## lithium orthoniobate (Li₃NbO₄) (Pmn2₁), Oᵢ×, 32 atoms per supercell
HSE06 results
theoretical widest gap near the Fermi level: 6.002 eV
theoretical gap between filled and empty levels: 6.002 eV

## SnGe₂Te₃ (Cm)
HSE06 results
theoretical widest gap near the Fermi level: 0.653 eV
theoretical gap between filled and empty levels: 0.653 eV

## bixbyite indium oxide
DD-PBE0 results
theoretical widest gap near the Fermi level: 3.123 eV
theoretical gap between filled and empty levels: 3.123 eV
experiment: band gap 2.93 eV (single crystal, photoelectron spectroscopy)

## In₆TeS₂Se₃, Cl_Se (site 1 of 3) in a sheet, dopant: Cl, 11.1%
r²SCAN results
theoretical widest gap near the Fermi level: 1.750 eV
theoretical gap between filled and empty levels: 0.000 eV

## wolframite InTaO4 (P2/c), Pt substituting for Ta, 25% Pt
PBEsol results
theoretical widest gap near the Fermi level: 1.917 eV
theoretical gap between filled and empty levels: 0.065 eV

## Sn₆SiO₈ (I-4m2)
r²SCAN results
theoretical widest gap near the Fermi level: 1.754 eV
theoretical gap between filled and empty levels: 1.754 eV

## ordered GaAs₀.₇₅Sb₀.₂₅ (Cm)
HSE06 results
theoretical widest gap near the Fermi level: 0.313 eV
theoretical gap between filled and empty levels: 0.313 eV
experiment: GaAs0.75Sb0.25 (alloy, F-43m): band gap 1.08 eV (film, 300 K, photoemission)

## Zr₃S₄Se₂ (P-3m1)
r2SCAN+D3(BJ) results
theoretical widest gap near the Fermi level: 0.888 eV
theoretical gap between filled and empty levels: 0.888 eV

## ordered In₀.₂₅Al₀.₇₅As₀.₁₂₅Sb₀.₈₇₅ (P3m1), S_Sb (site 6 of 7), substituted fraction x = 1/28
HSE06 results
remark: doubtful
theoretical widest gap near the Fermi level: 0.490 eV
net spin moment of the cell: 0.000 μB
largest spin moment on one atom: 0.000 μB

## ordered Cd₀.₃₇₅Hg₀.₆₂₅Te (Cm), Hᵢ×, 32 atoms per supercell
MGGAC results
theoretical widest gap near the Fermi level: 0.800 eV
theoretical gap between filled and empty levels: 0.000 eV

## ZrSn₃SSe₇ (P1)
GW (G0W0@r2SCAN) results
theoretical widest gap near the Fermi level: 0.477 eV
theoretical gap between filled and empty levels: 0.477 eV

## scandium vanadate (ScVO₄) (C2/c), Ti_Sc, substituted fraction x = 1/4
HSE06 results
remark: doubtful
theoretical widest gap near the Fermi level: 1.892 eV
experiment: undoped ScVO4 (I41/amd): optical gap 3.49 eV (77 K, lowest band of the luminescence excitation spectrum)

## sodium orthothioborate (Na₃BS₃) (C2/c)
HSE06 results
theoretical widest gap near the Fermi level: 3.635 eV
theoretical gap between filled and empty levels: 3.635 eV

## Bi2TiO5 (Cmc21), P substituting for O (1-fold site), 1 in 20
DD-PBE0 results
theoretical widest gap near the Fermi level: 1.915 eV
theoretical gap between filled and empty levels: 1.915 eV
net spin moment of the cell: 1 μB
largest spin moment on one atom: 0.470 μB

## ordered Ge₁.₅Si₁.₅N₄ (R3), In_Ge, substituted fraction x = 1/6
GW (G0W0@r2SCAN) results
theoretical widest gap near the Fermi level: 3.021 eV
theoretical gap between filled and empty levels: 0.914 eV

## ordered In₀.₈Al₀.₂P₀.₂Sb₀.₈ (Cm), Al_In× (site 4 of 4), 30 atoms per supercell
MN12-SX results
theoretical widest gap near the Fermi level: 0.359 eV
theoretical gap between filled and empty levels: 0.359 eV

## chalcopyrite zinc tin arsenide
HSE06 results
theoretical widest gap near the Fermi level: 0.729 eV
theoretical gap between filled and empty levels: 0.729 eV
experiment: band gap 0.7 eV

## magnesium sesquicarbide (Mg₂C₃) (Pnnm), Mn_Mg, substituted fraction x = 1/16
DD-r2SCANH results
theoretical widest gap near the Fermi level: 2.715 eV
theoretical gap between filled and empty levels: 2.715 eV
net spin moment of the cell: 5 μB
largest spin moment on one atom: 4.404 μB

## Ga4VO8 (C2/m)
r2SCAN50 results
remark: doubtful
theoretical widest gap near the Fermi level: 7.577 eV

## ordered GaP₀.₄As₀.₄Sb₀.₂ (C2)
LDA results
theoretical widest gap near the Fermi level: 0.655 eV
theoretical gap between filled and empty levels: 0.655 eV

## SrO₆Cl₂ (Fdd2), Br_Cl, substituted fraction x = 1/8
HSE06 results
theoretical widest gap near the Fermi level: 6.316 eV
theoretical gap between filled and empty levels: 6.316 eV

## Na₃Ca₃AlSb₄ (P6₃mc), Lu_Ca, substituted fraction x = 1/12
DD-r2SCANH results
theoretical widest gap near the Fermi level: 0.550 eV
largest spin moment on one atom: 0.100 μB

## monoclinic strontium orthosilicate, Rh_Sr (17-fold site), substituted fraction x = 1/8
PBE0 results
theoretical widest gap near the Fermi level: 3.478 eV
theoretical gap between filled and empty levels: 3.478 eV
net spin moment of the cell: 3 μB
largest spin moment on one atom: 2.392 μB

## ordered ZnSe₀.₅Te₀.₅ (Cm), S_Te (site 2 of 3), substituted fraction x = 1/9
GW (G0W0@r2SCAN) results
theoretical widest gap near the Fermi level: 1.962 eV
theoretical gap between filled and empty levels: 1.962 eV
experiment: undoped ZnSe0.5Te0.5 (alloy, F-43m): band gap 2.12 eV

## HSbS₂ (P-1), Sbᵢ×, 32 atoms per supercell
vdW-DF-cx results
theoretical widest gap near the Fermi level: 0.615 eV
theoretical gap between filled and empty levels: 0.000 eV

## Mg₃S₂Se (Cc)
r2SCAN0 results
theoretical widest gap near the Fermi level: 5.135 eV
theoretical gap between filled and empty levels: 5.135 eV

## KHgC₂N₂I (Cmcm), Ba_K, substituted fraction x = 1/6
r2SCAN+rVV10 results
theoretical widest gap near the Fermi level: 2.784 eV
theoretical gap between filled and empty levels: 0.000 eV

## cubic elpasolite Cs₂KInCl₆, Cd_In, substituted fraction x = 1/4
r²SCAN results
theoretical widest gap near the Fermi level: 4.202 eV
theoretical gap between filled and empty levels: 0.000 eV

## Ag₂ZnGeSe₄ (I-4), Cl_Se, substituted fraction x = 1/16
AM05 results
remark: doubtful
theoretical widest gap near the Fermi level: 0.406 eV

## BaHBr2 (P2/m)
HSE06 results
theoretical widest gap near the Fermi level: 5.786 eV
theoretical gap between filled and empty levels: 5.786 eV

## ordered Ga₀.₃₇₅Al₀.₆₂₅P (Amm2), Sn_Ga (site 2 of 2), substituted fraction x = 1/6
SOGGA results
theoretical widest gap near the Fermi level: 1.309 eV
theoretical gap between filled and empty levels: 0.000 eV

## Sr₂Bi₂O₂Te₃ (C2/m), Bi_Sr×, 27 atoms per supercell
HSE06 results
theoretical widest gap near the Fermi level: 1.195 eV
theoretical gap between filled and empty levels: 0.000 eV